Simulation summary

Calculations on BAl4P4As (I-4) with DFT (r2SCAN) yield a hole mass (harmonic mean over directions) of 0.331 m_e, a shear modulus (Hill average) of 61.56 GPa, a Young's modulus (Hill average) of 152.8 GPa, an elastic constant C11 of 166.9 GPa and an elastic constant C12 of 56.84 GPa.
Calculations on O3Se (Cmcm, orthorhombic) (under 1 GPa pressure) with r2SCAN+D3(BJ) yield a volume of 17.4 Å³ per atom. Experiment gives O3Se (P-421c) at ambient pressure a volume of 15.32 Å³/atom (diffraction).